Calculated properties

Task: estimate the mTASK result for PbGeSi (P-3m1) (+1.2% biaxial strain in the (0001) plane).
Answer: N(E) within ~0.2 eV of EF 0.424 states/eV per atom

Task: estimate the rMGGAC result for Cu4 Ge1 Hg2 O8 Sn1 (#38).
Answer: N(E) within ~0.4 eV of EF 0.316 states/eV per atom

Q: What does r²SCAN give for L10 CoPt (#123) (uniaxially strained by +1% along [001])?
A: The N(E) within ~0.2 eV of EF is 0.740 states/eV per atom, the Fermi-surface average of vF is 4.607 10⁵ m/s, the spin polarization P close to the Fermi level is -59.07 %, the maximum spin magnetic moment on a single atom is 2.165 μ_B, the total energy per atom referenced to zero strain is 0.999 meV per atom and the uniaxial stress (tension positive) is 2.435 GPa.
Experimentally, CoPt (P4/mmm) has an ordered moment of 1.7 μB (for Co, on a powder).

Q: What does r²SCAN give for Sc2InB2N5 (R3m) (at 1.5 GPa)?
A: The calculated density is 4.231 g cm⁻³, the average nearest-neighbour interatomic distance is 1.938 Å and the mean bond length between the B site and its 6 nearest neighbours is 2.241 Å.

Task: estimate the r²SCAN+D3(BJ) result for As1 Cl2 P1 Te2 (#8).
Answer: cell volume per atom 26.3 Å^3/atom

Q: What does MS2 give for Ru1 Si1 (#14)?
A: The calculated electronic band gap is 0.00 eV.
Measurements on Ru1 Si1 (P213) find a band gap of 0.26 eV (electrical transport).

Task: estimate the revTPSS result for Mo2 Nb1 W1 (#225).
Answer: N(E) within ~0.2 eV of EF 0.486 states/eV per atom and Fermi-surface average of vF 7.031 10⁵ m/s

Q: What does HSE06 give for Ga8P7Sb (I-42m) (+1.6% biaxial strain in the (001) plane, other dimensions held)?
A: The calculated electronic band gap is 1.83 eV.

Task: estimate the rVV10 result for PdSe2 (P21/c).
Answer: shortest bond length from Pd to its first coordination sphere 2.512 Å and distance from Pd to its farthest first-shell neighbor 2.516 Å

Task: estimate the r²SCAN result for Ge1 Pd1 S1 (#29) ((010)-plane biaxial strain: +1.5%, cell clamped out of plane).
Answer: onset of the high-absorption region (α ≥ 10/μm) 0.953 eV, reflectance R at λ = 589 nm 54.52 %, optical constant n at 589 nm 4.773, k at 589 nm 2.941, optical constant n at 193 nm 1.399 and k at 193 nm 1.699

Q: What does MS1 give for Nb2MoAl (Pm-3m)?
A: The cell volume per atom is 16.8 Å^3/atom.

Task: estimate the PBEsol result for Ba3 Fe1 O9 Sn2 (#164) (uniaxially strained by +0.8% along [11-20]).
Answer: N(E) within ~0.4 eV of EF 0.167 states/eV per atom, spin polarization P close to the Fermi level 11.77 %, maximum spin magnetic moment on a single atom 3.165 μ_B, total energy per atom referenced to zero strain 0.482 meV per atom and uniaxial stress (tension positive) 1.626 GPa